Calculated properties

KPtP (P213) by DFT (r2SCAN) => formation energy -0.76 eV per atom
Ti2Mo3Ge3 (Fmm2) by r2SCAN+rVV10 => formation energy -0.45 eV per atom
rhombohedral KSnCl3 (potassium tin trichloride) (R3c) by r2SCAN+rVV10 => formation energy -1.62 eV per atom
LuTe (P63/mmc) by r2SCAN+rVV10 => formation energy -1.32 eV per atom
tetragonal Sc2Cu2Ba3O5S2 (I4/mmm) by DFT (r2SCAN) => formation energy -2.64 eV per atom
rhombohedral La2GeSiSe (R3m) by r2SCAN+rVV10 => formation energy -1.39 eV per atom
hexagonal ordered Mg0.75Hg0.25 (P63/mmc) by r2SCAN+rVV10 => formation energy -0.15 eV per atom; vs expt.: Mg3Hg (phase not stated): formation enthalpy -84.5 kJ/mol (298 K, Knudsen effusion mass spectrometry)
hexagonal PdRhBa2I (P-6m2) by r2SCAN+rVV10 => formation energy -0.94 eV per atom
GaB2F7 (Cm) by r2SCAN+rVV10 => formation energy -2.79 eV per atom
tetragonal Cu2SmBaO5 (P4/mmm) by DFT (r2SCAN) => formation energy -2.10 eV per atom
ZrTiTe2 (P-3m1) by r2SCAN+rVV10 => formation energy -0.87 eV per atom
Br4Cl3F (Amm2) by r2SCAN+rVV10 => formation energy -0.23 eV per atom
monoclinic MoThCN2 (Cc) by DFT (r2SCAN) => formation energy -0.80 eV per atom
LiMgCd (Cmcm) by DFT (r2SCAN) => formation energy -0.20 eV per atom
tetragonal VAg2KS4 (I-42m) by DFT (r2SCAN) => formation energy -0.78 eV per atom
tetragonal GaZr2 (I4/mcm) by DFT (r2SCAN) => formation energy -0.53 eV per atom; vs expt.: formation enthalpy -160 kJ/mol (give or take 0.022, by direct synthesis calorimetry)